First-principles data

compound  symmetry  case  method  remark  result  experiment
Ni4Pt5  I4/mmm  (105) surface  r²SCAN+rVV10  -  γ_surf 2.4 J/m2  -
Mg8Hg4Zn3BeS16  I-4m2, no. 119  (001)-oriented surface  r²SCAN  -  γ_surf 0.7 J/m2  -
Zr4PdCu3  Pmm2, no. 25  -  r²SCAN  the magnetic order is undecided  net magnetization 0.0 μ_B/atom  -
CuTaO3  C2/m, no. 12  (001)-oriented surface  r²SCAN+rVV10  about 0.5 eV more on a face of like energy; a learned potential puts a cut that couldn't be used 0.13 J/m² lower  electron affinity at the semilocal level 3.72 eV; E_vac − E_VBM (semilocal DFT) 5.53 eV  -
Zn2GeSiN4  P21, no. 4  (001)-oriented surface  r²SCAN+rVV10  -  electron affinity at the semilocal level 3.34 eV; E_vac − E_VBM (semilocal DFT) 6.51 eV  -
Rh4In3Ga  P4/mmm  (104) surface  RPBE  on (104), next to In and Rh, at a higher saddle than the lowest, with the bond at 1.63 Å  RPBE energy of the O2 dissociation transition state relative to the gas-phase molecule and clean surface -0.70 eV  -
SrTeO4  Pbcn  -  r²SCAN+rVV10  -  electron effective mass for density of states calculations 0.54 m0; hole DOS mass 5.93 m0; closest approach in energy of the next band to the lowest conduction band in the vicinity of the CBM 0.56 eV; effective electron mass m_n* in the direction of lowest mass 0.49 m0; effective electron mass m_n* in the direction of largest mass 0.68 m0; magnitude of the exchange splitting of the conduction band edge 0.00 eV  -
2H-CuScO2  P63/mmc, no. 194  (10-10)-oriented surface  r²SCAN  -  ionization energy 4.9 eV  -
FePt3Be2  P4/mmm  -  r²SCAN  -  shear modulus G 109 GPa; E 280 GPa  -
Sc5Zr3N8  R-3m, no. 166  neutral missing nitrogen atom (VN), N-rich  r²SCAN  -  formation enthalpy 4.3 eV  -
hexagonal SrAl2O4  P63, no. 173  interstitial magnesium (Mg_{i})  the study of a defect (r²SCAN, against HSE06's band edges)  -  defect formation energy at mid-gap under the most favorable growth conditions -2.02 eV; formation energy of the interstitial with the Fermi level at midgap, referenced to the pure element -2.42 eV  -
CdZn4S5  I-4, no. 82  -  r²SCAN+rVV10  -  compression modulus 77 GPa  -
TlScS2  R-3m, no. 166  -  r²SCAN  -  theoretical E_g 1.1 eV  TlScS2 (P63/mmc): band gap 1.51 eV (optical)
Zr3GeO8  I-42m, no. 121  ion: H, by: interstitial, directions: 3  a search for hops corrected in HSE06 (with a learned potential, which alone relaxed some or all structures)  -  energy barrier for interstitial hydrogen migration in three dimensions with the HSE06 hybrid functional 1.001 eV  -
ScCu4Al  Cmmm, no. 65  element: Sc  r²SCAN, harmonic  -  r2SCAN wavenumber of the lowest Γ-point optical phonon (negative when imaginary) 69 cm-1; ω_max(Γ) (r2SCAN, no LO-TO splitting) 406 cm-1; r2SCAN frequency of the softest cell-doubling mode (imaginary shown as negative) 50 cm-1; r2SCAN imaginary soft-mode frequency (most negative value, 0 if none) 0 cm-1; highest phonon frequency calculated with r2SCAN 415 cm-1; avg. phonon freq. (DFT, r2SCAN) 184 cm-1  -
Ag2ZnGeTeS3  P1, no. 1  -  r²SCAN+rVV10  -  theoretical density 5.23 g/cm^3; ΔE vs. competing phases 44 meV per atom; cohesive energy per atom 3.36 eV per atom  -
Co5Al3  Cmmm, no. 65  -  GGA-PBEsol  -  theoretical density 7.04 g/cm^3; ΔE vs. competing phases 71 meV per atom; Fermi-level density of states 1.21 per eV per atom  -
Ba2CaAs2  Cmcm, no. 63  -  r²SCAN+rVV10  -  shear modulus G 17 GPa; E 43 GPa  -
La5C2I9  P-1  -  r²SCAN, with faces that a learned potential relaxed and DFT didn't  -  E_form of a 5 nm particle from MLFF-relaxed slabs not re-relaxed in DFT -1.428 eV per atom  -
MgTa44B90  C2/m, no. 12  -  r²SCAN  -  E_f -0.7 eV per atom  -
breyite (CaSiO3)  P-1, no. 2  -  r²SCAN  -  ε_∞ (r2SCAN) 2.80  -
Zn8Se7S  F-43m, no. 216  silver replacing zinc (AgZn)  the study of a defect (r²SCAN, against HSE06's band edges, with one trapped carrier's self-interaction removed)  -  defect formation energy at mid-gap under the most favorable growth conditions 0.20 eV; defect formation energy E_f (most stable site, E_F at mid-gap, growth conditions favoring the defect) 0.20 eV  -
Bi2SbSe3  P-3m1, no. 164  element: Bi  r²SCAN, initial state alone  -  average Bi 4f7/2 binding energy in the initial-state approximation 158.12 eV; initial-state ΔE_B of Bi 4f7/2 (max − min over sites) 0.03 eV  -
C6N16  P63/m, no. 176  -  r²SCAN  -  elongation of the Wulff shape 1; flatness of the crystal's equilibrium form 1.69  -
ZrMnRh2  P4/mmm, no. 123  -  r²SCAN  -  average vacancy-set energy 1.87 eV  -
Fe3Al4  I4/mmm, no. 139  -  r²SCAN  -  shear modulus G 93 GPa; E 228 GPa  -
Ag2CdSiTe4  I-42m, no. 121  -  derived from HSE06, and from the study of doping limits (r²SCAN, against HSE06's band edges)  -  separation of the n-type and p-type Fermi-level pinning energies 0.41 eV  -
Bi3InSe6  R3m, no. 160  -  HSE06+D3  -  theoretical E_g 0.8 eV  Bi1.5In0.5Se3 (alloy, R-3m): band gap 0.6 eV (film, optical)
BaTa6O16  Amm2, no. 38  neutral missing oxygen atom (VO), O-rich  r²SCAN  -  formation enthalpy 5.5 eV  -
Bi3InS6  P21/m, no. 11  -  r²SCAN+rVV10  -  volume 25 Å3/atom  -
La3Fe5O12  Ia-3d  -  HSE  -  theoretical E_g 3.2 eV  -
PbTiO4  I41md, no. 109  (100)-oriented surface  r²SCAN  -  r²SCAN adsorption energy E_ads of molecularly adsorbed H2 -0.12 eV  -